DFT results

revTPSS predicts that orthorhombic Fe2Co2PdPtNi2 [Pmmm, No. 47] (1/1 superlattice) has a magnetic moment of 1.42 μB/atom.
Experimentally, Ni (Fm-3m) has a saturation moment per atom of 0.616 μB. revPBE gives Ni [Fm-3m] a magnetic moment of 0.63 μB/atom.
GGA-PBE gives MnSO4 [Cmcm] a magnetic moment of 0.83 μB/atom.
DFT-LDA gives a sheet of MnS2 (remark: not the ground state) a magnetic moment of 0.91 μB/atom.
GGA-PBEsol gives Fe2PdPtNi4 [Pm] (2 + 2 superlattice) a magnetic moment of 1.15 μB/atom.
LDA+U predicts that a 2D sheet of cobalt dioxide (bilayer, 180° twist, O on top of O) has a magnetic moment of 0.33 μB/atom.
vdW-DF-C09 predicts that trigonal WVS2Te2 [P3m1, No. 156] has a magnetic moment of 0.12 μB/atom.
GGA-PBEsol gives tetragonal ZrCrN2 [P4/mmm, No. 123] a magnetic moment of 0.73 μB/atom.
GGA-PBEsol gives IrNiPtCu3 [P3m1] (1 + 1 superlattice) a magnetic moment of 0.16 μB/atom.
r2SCAN+rVV10 gives hexagonal Co3Ge2 [P-6m2, No. 187] a magnetic moment of 0.55 μB/atom.
r²SCAN predicts that orthorhombic CoRhNi2Cu2 [Pmm2, No. 25] (1/1 superlattice) has a magnetic moment of 0.70 μB/atom.
B3LYP+D3(BJ)-ATM predicts that hexagonal Gd2O3 [P-3m1] has a magnetic moment of 2.80 μB/atom.
GGA-PBE gives orthorhombic FeCoB2 [Pmn2_1, No. 31] a magnetic moment of 0.28 μB/atom.
GGA-PBE gives hexagonal Co2AgPd [P-6m2, No. 187] (4/4 superlattice) a magnetic moment of 0.99 μB/atom.
GGA-PBEsol gives trigonal PtNiCu [P3m1, No. 156] a magnetic moment of 0.23 μB/atom.
GGA-PBE gives TaCrP2 [Imm2] (remark: doubtful) a magnetic moment of 0.05 μB/atom.
DFT-LDA predicts that FeCoSb2PS [Pm] (1 + 1 superlattice) has a magnetic moment of 0.12 μB/atom.
GGA-PBEsol gives Mn2FeCoPt2Ni2 [P4mm] (2 + 2 superlattice) a magnetic moment of 1.69 μB/atom.
DFT-LDA gives tetragonal MnCuCdAl [P4mm, No. 99] a magnetic moment of 0.63 μB/atom.
GGA-PBEsol gives trigonal HfCrCN [P3m1, No. 156] (remark: not the ground state) a magnetic moment of 0.44 μB/atom.
GGA-PBE predicts that trigonal CuGeO2 [P3m1, No. 156] has a magnetic moment of 0.06 μB/atom.
GGA-PBEsol gives rutile vanadium dioxide [P4_2/mnm, No. 136] a magnetic moment of 0.33 μB/atom.
GGA-PBEsol predicts that Fe2CoAg [Pmmm] has a magnetic moment of 1.75 μB/atom.
AM05 gives trigonal MnNiSeTe [P3m1, No. 156] a magnetic moment of 0.81 μB/atom.
GGA-PBEsol gives tetragonal CoNiAg2Cu4 [P4/nmm, No. 129] (2/2 superlattice) a magnetic moment of 0.17 μB/atom.
GGA-PBE gives orthorhombic FePtPdNi [Pmmm, No. 47] a magnetic moment of 1.18 μB/atom.
GGA-PBEsol predicts that orthorhombic TiVO4 [Cmmm, No. 65] (1/1 superlattice) has a magnetic moment of 0.17 μB/atom.
GGA-PBEsol predicts that tetragonal Ni4Co [I4/m, No. 87] has a magnetic moment of 0.82 μB/atom.
GGA-PBE predicts that tetragonal TaTiCo4Al2 [P4/mmm, No. 123] (1/1 superlattice) (remark: doubtful) has a magnetic moment of 0.00 μB/atom.
rev-vdW-DF2 predicts that a 2D sheet of cobalt iodide has a magnetic moment of 0.33 μB/atom.
DFT-LDA gives orthorhombic MnFe3Ni3Co [Amm2, No. 38] (1/1 superlattice) a magnetic moment of 1.85 μB/atom.
DFT-LDA predicts that trigonal MoVTeSSe2 [P3m1, No. 156] (2/2 superlattice) has a magnetic moment of 0.12 μB/atom.